Computed values

In3GaN4 (Pm) was studied in GFN1-xTB (tight binding), where its G_VRH equals 33.25 GPa, its Young's modulus (Voigt–Reuss–Hill average) equals 87.83 GPa, its ν_VRH equals 0.321, its Vickers hardness (empirical model) equals 5.020 GPa, its polycrystalline longitudinal sound velocity equals 4.561 km s⁻¹ and its v_t (polycrystal) equals 2.342 km s⁻¹.
Within PET-OMat-S (machine-learned potential), chalcopyrite CuGaSe2 ((001)-plane biaxial strain: +1.5%, cell clamped out of plane) is found to have an E(ε) − E(0) of 4.037 meV per atom and a mean in-plane stress σ_∥ (positive = tensile) of 1.839 GPa.
Within HSE06@PBE, Li3PS2Se2 (Fmm2) (remark: doubtful: the step to a band edge, which was taken from another method's bands, may not hold here) is found to have a theoretical energy band gap of 2.8 eV.
In experiments on Ti2AlC0.5N0.5 (alloy, 211 MAX phase, P63/mmc), the density is 4.2 g/cm³. Within GGA-PBEsol, Ti4Al2CN (P-3m1) is found to have an a of 3.005 angstrom, a unit-cell edge length c of 13.56 angstrom, a crystal density of 4.251 g/cc, a nearest-neighbor distance averaged over all atoms of 2.264 angstrom, a minimum distance from Ti to its nearest neighbors of 2.071 angstrom and a longest Ti bond length in the first coordination shell of 2.082 angstrom.
A 2D form of GeS2 was studied in HSEsol, where its theoretical energy band gap equals 2.6 eV.
Within PET-MAD-S 1.6 (machine-learned potential), CdZnO2 (Cm) ((001) in-plane biaxial strain of -2%) is found to have a volume per atom of 14 Å³/atom.
Within GGA-PBE, GeSiO4 (Cmmm) (+2% uniaxial strain along [100]) is found to have a volume per atom of 9 Å³/atom.
Within LDA, rutile RuO2 (external pressure of 9 GPa) is found to have an electronic DOS in a window of about ±0.2 eV centered on the Fermi energy of 0.521 states/eV per atom.
Within GGA-PBEsol, perovskite-type YRh3B ((110)-plane biaxial strain: +4.5%, cell clamped out of plane) is found to have an electronic DOS in a window of about ±0.2 eV centered on the Fermi energy of 0.760 states/eV per atom, an E(ε) − E(0) of 73.39 meV per atom and a mean in-plane stress σ_∥ (positive = tensile) of 16.45 GPa.
WMoO6 (Fm-3m) was studied in r²SCAN (remark: doubtful), where its hole effective mass (harmonic mean over directions) equals 1.663 mₑ.
Within GGA-PBE, HfNb2TaSi4 (Pmm2) is found to have an electronic DOS in a window of about ±0.2 eV centered on the Fermi energy of 0.455 states/eV per atom.
As measured, GeO2 (P42/mnm) at ambient pressure has a volume of 9.22 Å³/atom (diffraction). rutile GeO2 (P4_2/mnm) (external pressure of 8 GPa) was studied in PBE+D3(BJ), where its volume per atom equals 9 Å³/atom.